Calculated properties

formula & symmetry & system & method & remark & calculated band gap [eV] & measured \\
\hline
NbIr3 & Pm-3m & +0.75% biaxial strain in the (001) plane & DFT (PBEsol) & - & 0.00 & - \\
AuSr₂As & Fm3̄m & - & M06 & - & 1.26 & - \\
vacancy-ordered double perovskite rubidium hexabromotellurate & - & using the Cs₂TeBr₆ cell parameters & HSE06@PBE & - & 2.71 & unstrained Rb2TeBr6 (Fm-3m): optical gap 2.07 eV (powder, UV-visible absorption edge) \\
Al₄CdPdY₂ & Amm2 & - & HSEsol & - & 0.00 & - \\
TlAlPAs & Cc & - & DFT-LDA & - & 0.44 & - \\
CdZn₃S₂Se₂ & Cm & - & HSE06 hybrid DFT & - & 2.41 & - \\
V2Ga & I4/mmm & on the lattice of V2Al & HSE06 hybrid DFT & - & 0.00 & - \\
MgLiVO4 & Cmcm & at 10 GPa & M08-HX & - & 8.63 & MgLiVO4 (Cmcm) at ambient pressure: band gap 3.43 eV (powder, UV-Vis diffuse reflectance) \\
Pd₄NbTa & Pmmm & - & HSE06 hybrid DFT & - & 0.00 & - \\
Au₂Mn & I4/mmm & - & DFT (PBEsol) & - & 0.00 & - \\
GeSi₃ & P2/m & - & HSE12 & - & 1.25 & - \\
RbKCdTe2 & I-4m2 & - & DD-r2SCANH & - & 1.65 & - \\
Sn3PO4F3 & R3 & - & vdW-DF2 & - & 3.80 & band gap 4.31 eV (powder, 295 K, diffuse reflectance) \\
VGeAs & I4mm & - & DFT-LDA & - & 0.00 & - \\
GaAl2NP2 & P3m1 & -1% biaxial strain in the (0001) plane & r2SCANh & - & 0.95 & - \\
Pd₂ScMg₂ & C2/m & uniaxially strained by +1.6% along [001], zero transverse strain & HISS+SOC & doubtful: it relaxed to a cell whose proportions differ from the given one's by over 8% & 0.00 & - \\
AlGaB₂As₂P₂ & Pm & - & SCAN & - & 0.53 & - \\
chalcostibite CuSbS2 & Pnma & - & DD-r2SCANH & - & 1.45 & band gap 1.5 eV \\
CuLi₅ & P4/mmm & - & HSE06 hybrid DFT & - & 0.00 & - \\
RbKH₂F₄ & I422 & at p = 4 GPa & PBE0 & - & 10.28 & - \\
AlGaMgSeS₂Te & P1 & +1.6% (001) biaxial strain & HSE12 & - & 3.26 & - \\
orthorhombic lanthanum scandate & Pnma & - & DFT-LDA & - & 3.85 & band gap 6.0 eV (onset of optical conductivity) \\
Mg₅Se₂Te₃ & I4̄m2 & +1.6% [001] uniaxial strain & TM & - & 2.46 & - \\
Al₃Os₂Ca & P4/mmm & - & HISS & - & 0.00 & - \\